{"formula": "MoCu2", "sg": "I4/mmm", "xc": "LDA+SOC", "average DOS within approximately ±0.2 eV of the Fermi level [states/eV per atom]": 0.620, "⟨vF⟩ [10⁵ m/s]": 5.368}
{"formula": "tetragonal Ga5P2As3", "sg": "I-4m2", "xc": "LDA", "formation energy [eV atom⁻¹]": -0.34}
{"formula": "monoclinic In2KCsO2", "sg": "Cm", "xc": "r2SCAN+D3(BJ)", "mean clamped-ion dielectric constant": 5.104, "polarization-averaged long-wavelength refractive index": 2.259}
{"formula": "cubic SnCu2Zr", "sg": "Fm-3m", "xc": "RPA@r2SCAN", "formation energy [eV atom⁻¹]": -0.23}
{"formula": "hexagonal close-packed iridium", "case": "(11-20) biaxial strain, ε = +1.2%", "xc": "GFN1-xTB (tight binding)", "volume [Å³/atom]": 15.7, "expt.": "unstrained Ir (Fm-3m): volume = 14.15 Å³/atom (diffraction)"}
{"formula": "tetragonal Al6RhNi3Nb2", "sg": "I4mm", "xc": "r2SCAN", "lattice constant a [Å]": 4.089, "length of lattice vector c [Å]": 19.57, "density [g cm⁻³]": 6.361, "avg. NN distance rNN [Å]": 2.552, "shortest Ni–X distance (X in the first shell) [Å]": 2.471, "longest Ni bond length in the first coordination shell [Å]": 2.532}
{"formula": "trigonal Cd2MgO3", "sg": "P-3m1", "xc": "PBEsol", "remark": "without LO-TO splitting", "maximum zone-center phonon frequency (no LO-TO splitting) [cm-1]": 496}
{"formula": "monoclinic Zn2Ba4AsP3", "sg": "Cm", "xc": "PBEsol", "CBM effective mass [mₑ]": 0.40}